{"formula": "C4H8N3O4P", "sg": "P1", "xc": "HSE06+D3", "volume per atom [Å³/atom]": 9.4, "experiment": "volume 9.61 Å³/atom (293 K, diffraction)"}
{"formula": "Sn2STe", "sg": "P4/mmm", "xc": "LDA", "volume per atom [Å³/atom]": 26.8}
{"formula": "MgRuGa intermetallic", "sg": "Amm2", "xc": "r²SCAN", "volume per atom [Å³/atom]": 14.8}
{"formula": "potassium cyanide (KCN)", "sg": "R3m", "xc": "LDA", "volume per atom [Å³/atom]": 17.2}
{"formula": "ScNbNi4Al2 intermetallic", "sg": "P-6m2", "xc": "GGA-PBEsol", "volume per atom [Å³/atom]": 13.7}
{"formula": "PtCo4Ni3 intermetallic", "sg": "Pmm2", "case": "under biaxial strain of +1% in the (010) plane", "xc": "GGA-PBEsol", "volume per atom [Å³/atom]": 11.2}
{"formula": "Hf3Ir5 intermetallic", "sg": "Pbam", "xc": "GGA-PBEsol", "volume per atom [Å³/atom]": 16.1}
{"formula": "TiZn2Al5 intermetallic", "sg": "C2/m", "case": "under biaxial strain of +1% in the (010) plane", "xc": "MACE-MPA-0 (machine-learned potential)", "remark": "doubtful", "volume per atom [Å³/atom]": 15.5}
{"formula": "Hg6STe5", "sg": "P3m1", "xc": "SCAN+rVV10", "volume per atom [Å³/atom]": 32.4}
{"formula": "Na3AlF6", "sg": "I4/mmm", "case": "at 5 GPa", "xc": "MS-PBEl", "volume per atom [Å³/atom]": 13.4, "experiment": "Na3AlF6 (P21/c) at ambient pressure: volume 11.72 Å³/atom (diffraction)"}
{"formula": "HfZrCu2Ga2 intermetallic", "sg": "P-6m2", "case": "+0.5% strain applied along the [0001] axis", "xc": "MACE-MPA-0 (machine-learned potential)", "volume per atom [Å³/atom]": 16.4}
{"formula": "Li2HgSiS3Se", "sg": "Cm", "xc": "GGA-PBEsol", "volume per atom [Å³/atom]": 21.0}
{"formula": "NaBrF2", "sg": "R-3m", "case": "under biaxial strain of -2.4% in the (0001) plane", "xc": "WC", "volume per atom [Å³/atom]": 18.2}
{"formula": "tin selenide (SnSe)", "sg": "P-6m2", "xc": "LDA", "volume per atom [Å³/atom]": 25.2, "experiment": "SnSe (Fm-3m): volume 27.27 Å³/atom (diffraction)"}
{"formula": "potassium manganese bismuth chloride (KMnBiCl6)", "sg": "P312", "case": "spins antiparallel between neighbouring (10-11) planes", "xc": "r²SCAN", "volume per atom [Å³/atom]": 30.3}
{"formula": "Sr3MoO6", "sg": "P21/c", "case": "at 4 GPa", "xc": "SevenNet-0 (machine-learned potential)", "volume per atom [Å³/atom]": 14.7}
{"formula": "scheelite-type calcium molybdate", "xc": "GGA-PBEsol", "volume per atom [Å³/atom]": 12.7, "experiment": "volume 12.98 Å³/atom (diffraction)"}
{"formula": "SiSn", "sg": "P63mc", "xc": "PET-OMAD-S (machine-learned potential)", "volume per atom [Å³/atom]": 26.9}
{"formula": "tungsten vanadium chromium nitride (W3VCrN5)", "sg": "R3m", "case": "3 GPa", "xc": "GGA-PBEsol", "remark": "not the ground state", "volume per atom [Å³/atom]": 9.3}
{"formula": "ZrMnPd6 intermetallic", "sg": "P4/mmm", "xc": "GGA-PBEsol", "volume per atom [Å³/atom]": 15.0}
{"formula": "hafnium niobium nitride (Hf3NbN4)", "sg": "Fmmm", "xc": "r²SCAN", "volume per atom [Å³/atom]": 11.3}
{"formula": "La2SbSe", "sg": "R-3m", "xc": "r²SCAN", "volume per atom [Å³/atom]": 31.8}
{"formula": "TiTaNbMo6", "sg": "P312", "case": "-1.5% biaxial strain in the (0001) plane", "xc": "GGA-PBEsol", "volume per atom [Å³/atom]": 15.6}
{"formula": "palladium copper silicide (PdCu2Si)", "sg": "I4/mmm", "xc": "PET-OMat-S (machine-learned potential)", "volume per atom [Å³/atom]": 12.9}